Calculated properties

wurtzite CdO [P63mc] | GGA-PBEsol (remark: without LO-TO splitting) | highest-frequency Γ mode without LO–TO splitting: 433 cm^-1; vs lab value: CdO (rocksalt, Fm-3m): highest zone-centre phonon 262 cm⁻¹ (infrared measurements)
rhombohedral BaTiP2 [R-3m] | vdW-DF-C09 (remark: without LO-TO splitting) | highest-frequency Γ mode without LO–TO splitting: 309 cm^-1